First-principles data

When K₆OTe₂ (Fm3̄m) is calculated with DFT-PBEsol, the formation energy from the elements is -1.03 eV per atom.
We ran DFT-HSE06 on Pb3SnTe4 (R-3m) and found that its calculated minimum direct energy gap is 0.937 eV.
We ran r2SCAN+SOC on BaCa (P63/mmc) and found that its atomic volume is 52.7 Å³/atom.
When KAgTe (P4/nmm) is calculated with DFT-PBEsol (remark: doubtful), the average high-frequency dielectric constant is 7.346 and the direction-averaged n(0) is 2.710.
When Hf₃TiCN₃ (P3m1) is calculated with DFT-PBEsol, the mean density of states in a window of roughly ±0.2 eV centred on E_F is 0.271 states/eV per atom, the G_H is 154.9 GPa, the Young's modulus (Voigt–Reuss–Hill average) is 389.0 GPa, the elastic constant C11 is 517.1 GPa, the elastic constant C12 is 158.9 GPa and the elastic constant C13 is 109.8 GPa.
When Cd₃ZnTe₃S (Pmm2) is calculated with Stillinger-Weber (force field) (remark: without LO-TO splitting), the highest optical phonon frequency at Γ is 390 cm⁻¹.
We ran DFT-r2SCAN on La₂Fe₂Al₂C (C2/m) (biaxially strained by +0.8% in the (001) plane) (remark: without LO-TO splitting) and found that its highest optical phonon frequency at Γ is 835 cm⁻¹.
When Fr₂RbBiH₂F₄ (I4/mmm) is calculated with N12, the m_e* is 0.87 m_0.
We ran DFT-PBEsol on Cd₂Si₂P₃Sb (C2) and found that its m_e* is 0.19 m_0.
Experiment gives NbNO (P21/c) a volume of 10.65 Å³/atom (diffraction). When NbNO (I4₁md) is calculated with MS0, the atomic volume is 13.2 Å³/atom.
When Y2ScCu (P4mm) is calculated with PET-OMat-S (machine-learned potential), the G_H is 23.06 GPa, the Young's modulus (Voigt–Reuss–Hill average) is 59.55 GPa, the elastic constant C11 is 75.88 GPa, the elastic constant C12 is 31.07 GPa, the elastic constant C13 is 38.50 GPa and the elastic constant C33 is 60.78 GPa.
When RuPtP (F4̄3m) is calculated with SOGGA, the formation energy from the elements is -0.54 eV per atom.
We ran DFT-PBEsol on Hg6SSe5 (P3m1) and found that its lowest optical phonon frequency at Γ (imaginary shown as negative) is 16.23 cm⁻¹, its average κ_L at 300 K is 0.801 W m⁻¹ K⁻¹, its lattice contribution to the thermal conductivity normal to the c axis at 300 K is 0.761 W m⁻¹ K⁻¹ and its Tr(κ_L)/3 at 300 K with zero isotopic mass variance is 0.802 W m⁻¹ K⁻¹.
We ran r2SCAN+D4+SOC on Sr₂Ca₂SbBiO (I4mm) (ε = +2% along [001], all other strain components zero) and found that its strain energy E_s is 2.735 meV atom⁻¹ and its axial stress under uniaxial loading (tensile positive) is 1.502 GPa.
We ran DFT-PBEsol on TaFeRh₂ (P4/mmm) and found that its atomic volume is 13.7 Å³/atom.
We ran PET-MAD-S 1.6 (machine-learned potential) on CsNa₂Sb (R3̄m) and found that its elastic constant C44 is 7.53 GPa, its Poisson's ratio ν_H in the Hill approximation is 0.167, its aggregate compressional wave velocity V_P is 2.801 km/s, its transverse acoustic velocity v_T in polycrystalline form is 1.770 km/s and its θ_D from elastic constants is 173.6 K.
We ran DFT-PBEsol on VTaNb (I4mm) and found that its formation energy from the elements is 0.04 eV per atom.
When MgPt₂In (P4/mmm) is calculated with DFT-PBEsol, the formation energy from the elements is -0.67 eV per atom.
When Ca4TeSF4 (C2/m) is calculated with DFT-r2SCAN, the lowest optical phonon frequency at Γ (imaginary shown as negative) is 57.01 cm⁻¹, the average high-frequency dielectric constant is 3.462 and the direction-averaged n(0) is 1.861.
When B₅N₄As (I4̄m2) is calculated with SevenNet-l3i5 (machine-learned potential) (remark: doubtful: it relaxed to a cell whose proportions differ from the given one's by over 8%), the lowest optical phonon frequency at Γ (imaginary shown as negative) is 137.0 cm⁻¹.
When BaAgCuZn (R3m) is calculated with DFT-PBEsol, the mean density of states in a window of roughly ±0.2 eV centred on E_F is 0.545 states/eV per atom, the G_H is 18.84 GPa, the Young's modulus (Voigt–Reuss–Hill average) is 49.90 GPa, the elastic constant C11 is 92.88 GPa, the elastic constant C12 is 40.90 GPa and the elastic constant C13 is 24.99 GPa.
We ran MEAM (force field) on Pd₃Cu₅ (Cmmm) (uniaxially strained by +0.8% along [001]) and found that its atomic volume is 12.4 Å³/atom.
We ran DFT-r2SCAN on Na₂AgNbO₄ (I4̄2m) and found that its atomic volume is 15.9 Å³/atom.
When Mg2Sb2O7 (C2/m) is calculated with DFT-r2SCAN, the average high-frequency dielectric constant is 3.208 and the direction-averaged n(0) is 1.791.